monoclinic SeOF2 in P21/m, at 2 GPa | HSE06+D3 | unit-cell edge length a: 3.971 angstrom | cell length b: 7.111 angstrom | cell length c: 4.449 angstrom | volumetric mass density: 3.740 g/cm^3 | average distance from each atom to its closest neighbor: 1.668 angstrom | minimum distance from F to its nearest neighbors: 1.756 angstrom
tetragonal SrRh2B2N in I4/mmm | DFT-r2SCAN | unit-cell edge length a: 3.851 angstrom | cell length c: 10.15 angstrom | volumetric mass density: 7.258 g/cm^3 | average distance from each atom to its closest neighbor: 1.911 angstrom
Co2N in Pnnm | DFT-r2SCAN | unit-cell edge length a: 4.202 angstrom | cell length b: 4.554 angstrom | cell length c: 2.788 angstrom | volumetric mass density: 8.209 g/cm^3 | average distance from each atom to its closest neighbor: 1.861 angstrom | minimum distance from Co to its nearest neighbors: 1.861 angstrom; vs lab value: a = 4.344, b = 4.606, c = 2.853 Å (diffraction, on the paper's own axes), density = 7.66 g/cm³ (X-ray density)
In2Al3P2Sb3 in R3m, at 2 GPa | DFT-r2SCAN | unit-cell edge length a: 4.233 angstrom | cell length c: 52.12 angstrom | volumetric mass density: 4.544 g/cm^3 | average distance from each atom to its closest neighbor: 2.545 angstrom | minimum distance from Sb to its nearest neighbors: 2.612 angstrom | largest Sb–ligand distance in the first coordination shell: 2.774 angstrom
BiSbO3 in Pna21, -1.5% uniaxial strain along [100] | DFT-r2SCAN | unit-cell edge length a: 5.459 angstrom | cell length b: 12.66 angstrom | cell length c: 5.098 angstrom | volumetric mass density: 7.138 g/cm^3 | average distance from each atom to its closest neighbor: 2.016 angstrom | minimum distance from Sb to its nearest neighbors: 1.957 angstrom
orthorhombic SrYAgSe3 in Cmcm | DFT-HSE06 | unit-cell edge length a: 4.180 angstrom | cell length b: 13.81 angstrom | cell length c: 10.71 angstrom | volumetric mass density: 5.597 g/cm^3 | average distance from each atom to its closest neighbor: 2.742 angstrom
Ba9Te2Se in C2/m | DFT-r2SCAN | unit-cell edge length a: 8.119 angstrom | cell length b: 14.04 angstrom | cell length c: 12.41 angstrom | volumetric mass density: 3.774 g/cm^3 | average distance from each atom to its closest neighbor: 3.673 angstrom | cell angle beta (conventional cell): 102.4 degrees
CdI2-type VI2 in P-3m1, -1.5% uniaxial strain along [1-100] | HSE06+D3 | unit-cell edge length a: 4.059 angstrom | cell length c: 6.897 angstrom | volumetric mass density: 5.096 g/cm^3 | average distance from each atom to its closest neighbor: 2.837 angstrom | minimum distance from V to its nearest neighbors: 2.837 angstrom | largest V–ligand distance in the first coordination shell: 2.850 angstrom; vs lab value: unstrained VI2 (CdI2 type, P-3m1): a = 4.058, c = 6.753 Å; unstrained VI2 (P-3m1): density = 5 g/cm³ (273 K)